V3Te4 (space group C2/m) / r2SCAN+rVV10 / density 6.59 g/cm³ / energy above competing phases 0 meV/atom / cohesive energy 4.14 eV/atom / states at Fermi level 0.18 per eV per atom
NdSb (space group P4/mmm) / r2SCAN+rVV10 (remark: 4f moments left out) / net magnetic moment 0.0 μB per atom [experimental value: NdSb (Fm-3m): saturation moment per atom 1.405 μB (single crystal, in a saturating field, 1.8 K, high-field magnetization)]
NaMnIO6 (space group P312) / r2SCAN+U / shear modulus 39 GPa / Young's modulus 98 GPa
Sc3In5 (space group Cmmm) / DFT-r2SCAN / bulk modulus 70 GPa
Li2BaSe2 (space group P-3m1) / AFQMC on cohesion (with the RPA's size correction) / cohesive energy by AFQMC 3.872 eV per atom / share of the cohesive energy that comes from correlation 29 %
(011) Tb2Rh3Ga5 surface (space group Ibam) / DFT-r2SCAN / surface energy 1.5 J/m²
Pt2HfSi (space group Pnma) / DFT-r2SCAN / formation energy -1.1 eV per atom
LuFeB4 (space group Pbam) / DFT-r2SCAN / bulk modulus 208 GPa
BaMg4Au (space group Pmma) / DFT-r2SCAN / net magnetic moment 0.0 μB per atom
Na3Sc(BO3)2 (space group P21/c) / the RPA on the volume (on PBEsol's orbitals) / volume by the RPA 11.10 Å³ per atom [experimental value: volume 11.13 Å³/atom (153 K, diffraction)]
Hf2Zn (space group I4/mmm), (110) surface / DFT-r2SCAN / work function 4.3 eV
Mn3Pd5 (space group Cmmm) / r2SCAN with spin-orbit coupling in second variation / orbital moment of the most magnetic atom in r2SCAN 0.005 μB
ZrMnSi (space group Pnma) / DFT-r2SCAN / formation energy -0.7 eV per atom
VAl (space group Cmmm) / DFT-r2SCAN / largest atomic moment 1.55 μB / magnetisation 0.00 T / size of the spin polarisation at Fermi level 0.00 % / lead of parallel spins over the best other order -58 meV per magnetic atom
Co5Ni (space group P-62m) / DFT-r2SCAN / net magnetic moment 1.6 μB per atom
Cs2Na(CO3)F (space group C2) / diffusion Monte Carlo on cohesion (with LDA's fixed nodes, against r2SCAN) / correction by diffusion Monte Carlo to the cohesive energy -0.03 eV per atom
Lu6Ni2Sn (space group Immm) / DFT-r2SCAN / net magnetic moment 0.0 μB per atom
(211) Ti5Si4 surface (space group P41212) / DFT-r2SCAN / surface energy 2.2 J/m²
(001) Gd3Te4 surface (space group I4/mmm) / r2SCAN+rVV10 / surface energy 0.6 J/m²
Sr3SnS4 (space group Pmmm) / DFT-r2SCAN / bulk modulus 54 GPa
Cu2Mg(PO4)2 (space group P-1) / r2SCAN+U / density 4.06 g/cm³ / energy above competing phases 33 meV/atom
Ra3La(CN2)2F5 (space group Cm) / DFT-HSE06 / calculated band gap 4.9 eV
wolframite-type NiMoO4 (space group P2/c) / r2SCAN+U / density 5.69 g/cm³ / energy above competing phases -65 meV/atom
NaNbO2 (space group P63/mmc) / r2SCAN+rVV10 / strongest Raman line above 50 cm⁻¹ 454 cm⁻¹ / scattering efficiency of the strongest Raman line above 50 cm⁻¹ 2350.1 10⁻⁹ per cm and steradian / scattering efficiency of all the Raman lines above 50 cm⁻¹, longitudinal ones aside 2553.7 10⁻⁹ per cm and steradian / share of the strongest Raman line in the spectrum's area 92 % / highest vibration at Γ, without the longitudinal shift 702 cm⁻¹
C15 HfNi2 (space group Fd-3m) / DFT-PBEsol / volume 13 Å³ per atom [experimental value: volume 13.72 Å³/atom (diffraction)]
In2AlPS3 (space group Cm), (11-1) surface / r2SCAN+rVV10 / surface energy 0.6 J/m²
Fe2CoAl (space group Immm) / DFT-r2SCAN / volume 12 Å³ per atom
Pd6CuTe (space group C2/m) / DFT-r2SCAN / formation energy -0.2 eV per atom
CaAuSb (space group P63mc), (10-11) surface / DFT-r2SCAN / surface energy 0.6 J/m²
Y2RuGe2 (space group C2/m) / r2SCAN+DMFT at 600 K with a fixed double counting / magnetic ions' share of the states at the poorer edge of the gap by DMFT, taken as 0 if there is no gap or a wide band sets it 0.00 %
ThAsN (space group P21/m) / DFT-r2SCAN / density 8.50 g/cm³ / energy above competing phases 33 meV/atom / cohesive energy 6.04 eV/atom / states at Fermi level 0.05 per eV per atom
Rb2Au5In3 (space group C2/m) / DFT-r2SCAN / shear modulus 13 GPa / Young's modulus 34.9 GPa